Calculated properties

Compound	Symmetry	System	lab value	Theory	Remark	Result
tetragonal Mn$_{5}$B$_{2}$Si	I4/mcm, tetragonal	-	saturation moment per atom = 0.7664 μB (polycrystal, 5 K, SQUID magnetometry)	r2SCAN	-	magnetization M 1.22 μB/atom
orthorhombic ordered Ga$_{0.25}$Sc$_{0.75}$N	Imma, orthorhombic	-	-	PBE	-	E$_{f}$ -1.39 eV per atom
trigonal PdCr$_{2}$RuP$_{4}$	P-3m1, trigonal	+2.4% biaxial strain in the (0001) plane, other dimensions held	-	MACE-MPA-0 (machine-learned potential)	-	strain energy 15.17 meV atom⁻¹; average in-plane stress (σ$_{xx}$ + σ$_{yy}$)/2 (tensile > 0) 7.160 GPa
AgBiO2	C2/m	-	-	PBE	doubtful: it includes the strain energy of another functional's geometry	energy difference ΔE with respect to the P4mm phase -187.6 meV atom⁻¹
scheelite SrWO$_{4}$	-	-	-	PET-OMAD-S (machine-learned potential)	-	volume per atom 14.4 Å³/atom
cubic perovskite YAlO$_{3}$	Pm-3m, cubic	-	-	PBE	-	hole effective mass m$_{h}$* harmonically averaged over directions 0.752 m_0; Voigt–Reuss–Hill shear modulus 137.7 GPa; Hill-averaged Young's modulus 336.5 GPa; stiffness matrix element C11 368.8 GPa; stiffness matrix element C12 117.8 GPa
orthorhombic ordered Mg$_{0.5}$Zn$_{0.5}$O	Pmn2$_{1}$, orthorhombic	-0.8% biaxial strain in the (001) plane	Mg0.5Zn0.5O (alloy, P63mc): band gap = 4.5 eV (film)	HSE06@PBE	-	computed band gap 3.53 eV
hexagonal Ca$_{3}$SeTe$_{2}$	P-6m2, hexagonal	-	-	HSE06	-	computed minimum direct energy gap 3.424 eV
trigonal GaAl$_{2}$P$_{2}$Sb	P3m1, trigonal	-	-	PET-OMat-S (machine-learned potential)	-	volume per atom 23.7 Å³/atom
1T-HfSe$_{2}$	P-3m1, trigonal	+3% biaxial strain in the (0001) plane, other dimensions held	-	MACE-MPA-0+D3(BJ) (machine-learned potential)	-	lowest zone-center optical phonon frequency (negative if imaginary) 108.1 1/cm
orthorhombic ordered Hf$_{0.5}$Zr$_{0.5}$O$_{2}$	Cmmm, orthorhombic	-	-	MACE-MPA-0 (machine-learned potential)	-	energy difference ΔE with respect to the Pc phase 34.01 meV atom⁻¹
wurtzite HgTe	-	-	HgTe (F-43m): shear modulus = 14.7 GPa, Young's modulus = 39.4 GPa (290 K, Hill average from single-crystal stiffnesses), Debye temperature = 147.5 K (calorimetric, limit T to 0 K)	LDA	-	Voigt–Reuss–Hill shear modulus 11.74 GPa; Hill-averaged Young's modulus 32.92 GPa; stiffness matrix element C33 81.84 GPa; stiffness matrix element C44 10.41 GPa; shear sound speed (polycrystalline) 1.184 km/s; Debye temperature (elastic) 125.0 K